According to DFT-r2SCAN, NbWCN (space group Pmma) (-1.5% biaxial strain in the (001) plane) has a volume of 10.3 Å³ per atom. At the DFT (LDA) level, tetragonal Rb3TaO8 (space group I-42m, No. 121) (+1.2% uniaxial strain along [100]) shows a volume of 15.3 Å³ per atom. As measured, unstrained Rb3TaO8 (I-42m) has a volume of 16.76 Å³/atom (diffraction).